DFT results

In experiments on In2O3 (Ia-3), the band gap is 2.7 eV. r²SCAN+D3 gives bixbyite In2O3 (Ia-3) a calculated least direct gap of 1.70 eV.
Measurements on K3Ta2AsS11 (Cc) find an optical gap of 2.21 eV (powder, electronic absorption spectroscopy). CAM-B3LYP predicts that K3Ta2AsS11 (Cc) (on the r2SCAN structure) has a calculated least direct gap of 5.68 eV.
r²SCAN0 predicts that K3B6O10Br (R3m) (on the r2SCAN structure) has a calculated least direct gap of 7.69 eV.
AM05 gives trirutile NiTa2O6 a calculated least direct gap of 1.09 eV.
In experiments on K3SmGa3B12S12I (P6322), the optical gap is 2.35 eV (diffuse reflectance). rev-vdW-DF2 gives K3SmGa3B12S12I (P6322) (remark: 4f levels left out) a calculated least direct gap of 2.48 eV.
B3LYP predicts that gaspéite (NiCO3) has a calculated least direct gap of 5.19 eV.
r²SCAN+D4 gives P2Se5 (P21/c) a calculated least direct gap of 1.40 eV.
r²SCAN+rVV10 predicts that BaEu2ZnO5 (Pnma) has a calculated least direct gap of 0.29 eV.
Measurements on CsDyZnTe3 (Cmcm) find a band gap of 2.12 eV (orthorhombic, approximate). LC-ωPBE gives CsDyZnTe3 (Cmcm) (on the r2SCAN+rVV10 structure) (remark: 4f levels left out) a calculated least direct gap of 6.40 eV.
When Na2In2SiS6 (Cc) is measured, the band gap is 3.27 eV (monoclinic). B3LYP gives Na2In2SiS6 (Cc) (on the r2SCAN structure) a calculated least direct gap of 3.73 eV.
In the lab, Cs2HgSn3S8 (P212121) shows a band gap of 2.72 eV (orthorhombic). HSEsol predicts that Cs2HgSn3S8 (P212121) has a calculated least direct gap of 2.76 eV.
revPBE+D3 gives half-Heusler HfCoSb (F-43m) a calculated least direct gap of 1.93 eV.
As measured, Tl2S (R3) has a band gap of 1.12 eV (anti-CdI2-type superstructure, optical absorption). PBE0 predicts that Tl2S (R3) has a calculated least direct gap of 2.29 eV.
HSE06+D3 predicts that K2ZnSn2Se6 (P4/ncc) has a calculated least direct gap of 2.60 eV.
In experiments on Tm2CdS4 (Fd-3m), the optical gap is 2.4 eV (spinel, approximate, optical absorption). HSE06 hybrid DFT gives Tm2CdS4 thiospinel (on the r2SCAN structure) (remark: 4f levels left out) a calculated least direct gap of 2.14 eV.
LAK gives braunite Mn7SiO12 a calculated least direct gap of 0.42 eV.
LAK gives cubic Ag3PO4 (on the r2SCAN structure) a calculated least direct gap of 0.95 eV.
As measured, Hg3Se2Br2 (C2/m) has a band gap of 2.22 eV (direct). PBE0 gives Hg3Se2Br2 (C2/m) a calculated least direct gap of 3.35 eV.
In the lab, NdVO4 (I41/amd) shows a band gap of 3.72 eV (optical absorption). B3LYP predicts that tetragonal NdVO4 (on the r2SCAN structure) (remark: 4f levels left out) has a calculated least direct gap of 4.81 eV.
Experiment gives Zn2GeO4 (R-3) a band gap of 4.68 eV. HSE06 hybrid DFT gives Zn2GeO4 (R-3) a calculated least direct gap of 4.03 eV.
Measurements on BaSnO3 (Pm-3m) find a smallest direct gap of 3.57 eV (cubic perovskite, single crystal, 300 K, STEM-EELS). G0W0@r²SCAN predicts that cubic BaSnO3 (Pm-3m) (on the r2SCAN structure) has a calculated least direct gap of 3.51 eV.
r²SCANh predicts that red bronze KMo3O9 (C2/m) has a calculated least direct gap of 1.16 eV.
Measurements on RbF (Fm-3m) find a band gap of 10.3 eV (NaCl structure). r²SCAN0 predicts that rock-salt RbF has a calculated least direct gap of 8.99 eV.
B3LYP predicts that NaMnF3 (Pnma) has a calculated least direct gap of 5.08 eV.